According to OFR2, Zn3Hg3Se2S4 [Cm] has a computed minimum direct band gap of 0.419 eV.

At the vdW-DF3-opt2 level, orthorhombic barium palladium oxide Ba$_{2}$PdO$_{4}$ [Cmmm] (remark: doubtful: the gap is so narrow that the bands may be crossed or inverted) shows a computed minimum direct band gap of 0.251 eV.

Experimentally, ZrO2 (monoclinic, P21/c) at ambient pressure has a smallest direct gap of 5.3 eV (electron energy loss spectroscopy). According to DFT-LDA, rutile-type zirconia (under an applied pressure of 4 GPa) has a computed minimum direct band gap of 3.559 eV.

According to HSE06 hybrid DFT, triclinic BaAg$_{2}$SiS$_{3}$Se [P1] has a computed minimum direct band gap of 2.103 eV.

According to HSE06 hybrid DFT, cubic Zr$_{4}$GeSn$_{3}$ [P$\bar{4}$3m] has a computed minimum direct band gap of 0.276 eV, an elastic stiffness constant C$_{11}$ of 47.50 GPa, an elastic stiffness constant C$_{12}$ of 56.03 GPa and an elastic stiffness constant C$_{44}$ of -4.22 GPa.

According to optPBE-vdW, tetragonal hafnium zirconium titanium oxide HfZr$_{2}$TiO$_{8}$ [P$\bar{4}$2m] (+1% equibiaxial strain in (100)) has a computed minimum direct band gap of 3.311 eV.

According to HISS, monoclinic AgNCO [P2$_{1}$/m] (+2% equibiaxial strain in (001)) has a computed minimum direct band gap of 5.300 eV.

At the DD-r2SCANH level, tetragonal cesium thallium tantalum selenide Cs$_{2}$TlTaSe$_{4}$ [I$\bar{4}$2m] shows a computed minimum direct band gap of 4.111 eV.

At the r2SCAN0+SOC level, Y2LuAlO6 [R-3] (+2% biaxial strain in the (10-10) plane, other dimensions held) shows a computed minimum direct band gap of 6.940 eV.

According to GW (G0W0 from HSE06), monoclinic Ga$_{3}$PAsSb [Cm] (lattice fixed to that of Al$_{3}$PAsSb) has a computed minimum direct band gap of 1.435 eV.

According to DFT (PBEsol), tetragonal rubidium lithium tungsten oxide RbLiWO$_{4}$ [I$\bar{4}$] has a computed minimum direct band gap of 4.966 eV.

At the SCAN0 level, monoclinic bismuth aluminum telluride BiAlTe$_{3}$ [P2$_{1}$/m] shows a computed minimum direct band gap of 1.201 eV.

At the GFN1-xTB (tight binding) level, zinc-blende SiGe [F$\bar{4}$3m] (+2.4% equibiaxial strain in (111)) shows a computed minimum direct band gap of 1.527 eV.

According to r2SCAN+D3(BJ), rhombohedral hafnium tin selenide Hf$_{2}$SnSe$_{6}$ [R$\bar{3}$] has a computed minimum direct band gap of 0.986 eV.

In experiments on Al0.5In0.5N (alloy, wurtzite, P63mc), the optical gap is 2.56 eV (film, sputtered on sapphire, degenerate n-type 10^20-10^21 cm-3, Burstein-Moss shifted). According to GW (G0W0 from PBE), rhombohedral indium aluminum nitride InAlN$_{2}$ [R3m] (+3% equibiaxial strain in (10$\bar{1}$0)) has a computed minimum direct band gap of 1.253 eV.

According to MN15, orthorhombic AlB$_{2}$N$_{3}$ [Imm2] (under an applied pressure of 4 GPa) has a computed minimum direct band gap of 6.499 eV.

According to HSE06 hybrid DFT, AsBr2Cd3Cl [Pm, No. 6] (in the unit cell of Cd3SbBr2Cl) has a computed minimum direct band gap of 1.690 eV.

At the r2SCAN+rVV10 level, orthorhombic indium aluminum phosphide InAl$_{2}$P$_{3}$ [Imm2] (under an applied pressure of 2 GPa) shows a computed minimum direct band gap of 1.873 eV.

At the BEEF-vdW level, rhombohedral cadmium mercury zinc sulfide CdHg$_{3}$ZnS$_{5}$ [R3m] (under an applied pressure of 2 GPa) (remark: doubtful: the gap is so narrow that the bands may be crossed or inverted) shows a computed minimum direct band gap of 0.101 eV.

At the revM11 level, RbLiCaTe2 [I-4m2] shows a computed minimum direct band gap of 7.448 eV.

At the r2SCAN meta-GGA level, Cd3Zn3SeTe5 [P3m1] (+1% uniaxial strain along [0001]) shows a computed minimum direct band gap of 0.721 eV.

According to HSE06+D3(BJ), monoclinic diindium pentatelluride [C2/m] (uniaxial [010] strain of +0.75%) has a computed minimum direct band gap of 1.463 eV, a strain energy per atom of 0.301 meV per atom and an applied uniaxial stress (σ > 0 for tension) of 0.409 GPa.

According to HSE06 hybrid DFT, monoclinic barium strontium silver sulfide Ba$_{3}$SrAg$_{4}$S$_{6}$ [Cm] (lattice fixed to that of Ba$_{3}$SrAg$_{4}$Se$_{6}$) has a computed minimum direct band gap of 2.161 eV.

According to DSH, ZnAu2F8 [C2/m] has a computed minimum direct band gap of 5.865 eV.